Calculated properties

- 1T-tantalum diselenide (P-3m1, No. 164), (0001)-plane biaxial strain: +2%: DFT-LDA density of states N(E) averaged over approximately E_F ± 0.2 eV 0.529 states/eV per atom, mean Fermi velocity ⟨v_F⟩ 5.215 10⁵ m/s, E_strain 8.361 meV per atom, average of the two in-plane principal stresses (tension taken as positive) 3.263 GPa
- AuCdSb3 (I4mm, No. 107): DFT (PBEsol) (remark: doubtful) density of states N(E) averaged over approximately E_F ± 0.2 eV 0.504 states/eV per atom
- ordered Ta0.5Nb0.5N (P-6m2, No. 187): DFT (PBEsol) (remark: doubtful) density of states N(E) averaged over approximately E_F ± 0.2 eV 0.080 states/eV per atom
- EuSnN2 (P3m1), -3% biaxial strain in the (10-10) plane, other dimensions held: DFT (PBE) density of states N(E) averaged over approximately E_F ± 0.2 eV 1.022 states/eV per atom, mean Fermi velocity ⟨v_F⟩ 0.924 10⁵ m/s, near-E_F spin polarization 87.25 %, maximum spin magnetic moment on a single atom 6.319 μB, E_strain 21.09 meV per atom, average of the two in-plane principal stresses (tension taken as positive) -6.354 GPa
- NbWS4 (P-6m2, No. 187), ε_[11-20] = +2%, uniaxial: r2SCAN meta-GGA density of states N(E) averaged over approximately E_F ± 0.2 eV 0.417 states/eV per atom
- B2 NiGa, (110)-plane biaxial strain: -3%: DFT (PBE) density of states N(E) averaged over approximately E_F ± 0.2 eV 0.412 states/eV per atom, mean Fermi velocity ⟨v_F⟩ 7.373 10⁵ m/s
- Ba (barium) (P6_3/mmc, No. 194): RPBE density of states N(E) averaged over approximately E_F ± 0.2 eV 1.703 states/eV per atom
- V2MoRu (Fm-3m, No. 225): DFT (PBEsol) density of states N(E) averaged over approximately E_F ± 0.2 eV 0.524 states/eV per atom
- ordered IrGe0.25Si0.75 (Pm, No. 6): DFT (PBEsol) density of states N(E) averaged over approximately E_F ± 0.2 eV 0.448 states/eV per atom
- NiAs-type CrSb (P63/mmc), +2% uniaxial strain along [11-20]: WC density of states N(E) averaged over approximately E_F ± 0.2 eV 0.575 states/eV per atom, mean Fermi velocity ⟨v_F⟩ 4.553 10⁵ m/s, near-E_F spin polarization 31.55 %, maximum spin magnetic moment on a single atom 2.840 μB; vs measured: unstrained CrSb (NiAs type, P63/mmc): ordered moment = 2.8 μB (for Cr, neutron diffraction)
- ordered W0.5Mo0.5 (Pmmm, No. 47): PW91 density of states N(E) averaged over approximately E_F ± 0.2 eV 0.524 states/eV per atom
- ordered SnGeSe0.5S0.5 (P4mm, No. 99): DFT-LDA (remark: doubtful) density of states N(E) averaged over approximately E_F ± 0.2 eV 0.307 states/eV per atom
- Pt5SnPb (P4/mmm, No. 123): DFT (PBE) density of states N(E) averaged over approximately E_F ± 0.2 eV 0.280 states/eV per atom
- Cu3CTe (Amm2, No. 38): WC density of states N(E) averaged over approximately E_F ± 0.2 eV 0.505 states/eV per atom
- InAlPSb (Pmm2), at 0.5 GPa: DFT (PBE) density of states N(E) averaged over approximately E_F ± 0.2 eV 0.364 states/eV per atom, mean Fermi velocity ⟨v_F⟩ 9.436 10⁵ m/s
- NaCl-type indium monoselenide: DFT (PBEsol) density of states N(E) averaged over approximately E_F ± 0.2 eV 0.518 states/eV per atom, mean Fermi velocity ⟨v_F⟩ 8.168 10⁵ m/s
- TaCoNi2Al2 (Amm2, No. 38): r2SCAN meta-GGA density of states N(E) averaged over approximately E_F ± 0.2 eV 0.528 states/eV per atom
- TaTi3Si3Ge (Pmm2, No. 25), (001)-plane biaxial strain: +2.4%: AM05 density of states N(E) averaged over approximately E_F ± 0.2 eV 0.615 states/eV per atom
- Ni2InSn (Fm-3m, No. 225): SCAN density of states N(E) averaged over approximately E_F ± 0.2 eV 0.322 states/eV per atom, mean Fermi velocity ⟨v_F⟩ 8.233 10⁵ m/s
- WMoIrAg (Pmm2, No. 25): LAK density of states N(E) averaged over approximately E_F ± 0.2 eV 0.618 states/eV per atom, mean Fermi velocity ⟨v_F⟩ 4.250 10⁵ m/s
- In2BAs3 (P3m1, No. 156): DFT-LDA density of states N(E) averaged over approximately E_F ± 0.2 eV 0.069 states/eV per atom
- WMo3Ir2Pt2 (Pmm2): DFT (PBEsol) density of states N(E) averaged over approximately E_F ± 0.2 eV 0.513 states/eV per atom
- Ca2CrO4 (I4/mmm, No. 139), (001) plane strained biaxially by +3%, remaining dimensions unchanged: DFT (PBEsol) density of states N(E) averaged over approximately E_F ± 0.2 eV 0.447 states/eV per atom, near-E_F spin polarization 98.40 %, maximum spin magnetic moment on a single atom 1.761 μB
- NiPb3P4 (I-42m, No. 121): DFT (PBE) density of states N(E) averaged over approximately E_F ± 0.2 eV 0.287 states/eV per atom
- ordered W0.5Mo0.5N (P3m1, No. 156): r2SCAN meta-GGA density of states N(E) averaged over approximately E_F ± 0.2 eV 0.614 states/eV per atom
- Ni2InBi (Immm, No. 71): SCAN density of states N(E) averaged over approximately E_F ± 0.2 eV 0.612 states/eV per atom, mean Fermi velocity ⟨v_F⟩ 5.149 10⁵ m/s
- stannite-type copper manganese tin sulfide: DFT (PBEsol) density of states N(E) averaged over approximately E_F ± 0.2 eV 0.151 states/eV per atom, near-E_F spin polarization 21.04 %, maximum spin magnetic moment on a single atom 3.988 μB; vs measured: ordered moment = 4.28 μB (single crystal, for Mn, 2 K, single-crystal neutron diffraction)
- ordered Sn0.5Si2Ge1.5C (Cm, No. 8), ε_[001] = -2%, uniaxial: DFT (PBE) density of states N(E) averaged over approximately E_F ± 0.2 eV 0.112 states/eV per atom, E_strain 4.652 meV per atom, longitudinal stress in uniaxial tension (+) or compression (−) -4.262 GPa
- PbVN2 (R-3m, No. 166): LAK (remark: doubtful) density of states N(E) averaged over approximately E_F ± 0.2 eV 0.286 states/eV per atom
- AuAl (R-3m, No. 166): DFT (PBE) density of states N(E) averaged over approximately E_F ± 0.2 eV 0.358 states/eV per atom, mean Fermi velocity ⟨v_F⟩ 11.16 10⁵ m/s, energy relative to the P21/m phase 104.5 meV per atom
- FeRhNi2 (P3m1, No. 156): r2SCAN meta-GGA density of states N(E) averaged over approximately E_F ± 0.2 eV 1.068 states/eV per atom, mean Fermi velocity ⟨v_F⟩ 2.831 10⁵ m/s, near-E_F spin polarization -68.17 %, maximum spin magnetic moment on a single atom 3.008 μB
- Si5C3Ge2 (Imm2, No. 44), at 1.5 gigapascals: DFT-LDA density of states N(E) averaged over approximately E_F ± 0.2 eV 0.188 states/eV per atom